DFT results

Calculations on L12 Pt3Cd (biaxial ε∥ = -0.8%, (001) plane) with DFT (LDA) yield a cell volume per atom of 15.3 Å³ per atom.

Calculations on theta-Al2O3 (pressure: 1.5 GPa) with DFT-PBEsol yield a cell volume per atom of 9.4 Å³ per atom. Measurements on Al2O3 (C2/m) at ambient pressure find a volume of 9.37 Å³/atom (diffraction).

With DFT (LDA), we obtain for zinc-blende BeSe (space group F-43m, No. 216) (biaxial ε∥ = +0.5%, (001) plane) a cell volume per atom of 16.5 Å³ per atom.

With DFT-PBEsol, we obtain for CsKHgTe (space group F-43m, No. 216) a cell volume per atom of 38.8 Å³ per atom.

Calculations on In5P3As2 (space group I-4m2) with GFN1-xTB (tight binding) yield a cell volume per atom of 27.1 Å³ per atom.

With DFT-PBEsol, we obtain for In5P2As2Sb (space group Imm2, No. 44) a cell volume per atom of 28.3 Å³ per atom.

With DFT-PBEsol, we obtain for InAl4N4As (space group R3m, No. 160) a cell volume per atom of 13.4 Å³ per atom.

With DFT-r2SCAN, we obtain for SnPb5C4Ge2 (space group P1) a cell volume per atom of 22.0 Å³ per atom.

Calculations on Sn2PbSi (space group P-6m2) with DFT-PBEsol yield a cell volume per atom of 32.0 Å³ per atom.

With DFT-PBEsol, we obtain for NaAlSiO4 (space group I-4) a cell volume per atom of 13.5 Å³ per atom. In the lab, NaAlSiO4 (P32) shows a volume of 13.44 Å³/atom (300 K, diffraction).

Calculations on β-TaNO (space group P21/c, No. 14) (biaxial ε∥ = +0.8%, (010) plane) with DFT-r2SCAN yield a cell volume per atom of 10.8 Å³ per atom. When unstrained TaNO (P21/c) is measured, the volume is 10.66 Å³/atom (diffraction).

Calculations on geversite (PtSb2) (biaxial ε∥ = -0.75%, (001) plane) with DFT-HSE06 yield a cell volume per atom of 22.3 Å³ per atom. In the lab, unstrained PtSb2 (Pa-3) shows a volume of 22.28 Å³/atom (diffraction).

With PET-OMat-S+D3(BJ) (machine-learned potential), we obtain for CuC4N3 (space group Ima2, No. 46) a cell volume per atom of 14.1 Å³ per atom.

With rigid-ion Morse (force field), we obtain for ilmenite-type ZnSiO3 a cell volume per atom of 9.1 Å³ per atom. When ZnSiO3 (C2/c) is measured, the volume is 11.05 Å³/atom (diffraction).

With PET-MAD-S 1.6 (machine-learned potential), we obtain for CuSn4 (space group Ccce, No. 68) (-1% [010] uniaxial strain) (remark: doubtful) a cell volume per atom of 24.8 Å³ per atom.

Calculations on MgCdZn4Se4STe (space group P1, No. 1) with DFT-PBEsol yield a cell volume per atom of 24.2 Å³ per atom.